First-principles data

compound, symmetry, system, experiment, method, remark, result
ilmenite-type nickel titanate, -, -, "highest zone-centre phonon = 705 cm⁻¹ (powder, Raman spectroscopy)", r²SCAN+U, without LO-TO splitting, top zone-centre optical mode 706 cm⁻¹
CsCl-type CuSc, -, -, -, SCAN, -, formation energy per atom -0.35 eV/atom
beta-cadmium diphosphide, P4₃2₁2, structure from r2SCAN with the rVV10 vdW correction, "refractive index = 3.422 (single crystal, at 632.8 nm, in the basal plane, 293 K)", r2SCAN meta-GGA, "of the electrons alone, at long wavelengths", refractive index 2.99; birefringence δ 0.0918
rhombohedral barium orthovanadate (Ba₃V₂O₈), R3̄m, -, -, DFT (PBE), -, formation energy per atom -2.90 eV/atom
monoclinic BiBa₆B₃S₁₂, P2₁/c, -, -, r²SCAN0, -, formation energy per atom -1.71 eV/atom
α-Zn₂BaAs₂, Pnma, -, "a = 10.01, b = 4.246, c = 10.91 Å (diffraction, on the paper's own axes)", rev-vdW-DF2, -, unit cell dimension a 9.986 Å; b-axis length 4.259 Å; unit-cell edge length c 10.893 Å
orthorhombic ZnGdCsTe₃, Cmcm, -, "volume = 35.98 Å³/atom (153 K, diffraction)", B3LYP, -, average volume per atom 40.4 Å3/atom
orthorhombic thallium tetrathiophosphate (Tl₃PS₄), Pnma, structure from r2SCAN with the rVV10 vdW correction, "band gap = 2.0 eV (from S K emission and absorption edges, error 0.2 eV, X-ray emission and absorption)", G₀W₀@HSE06, -, calculated band gap 3.24 eV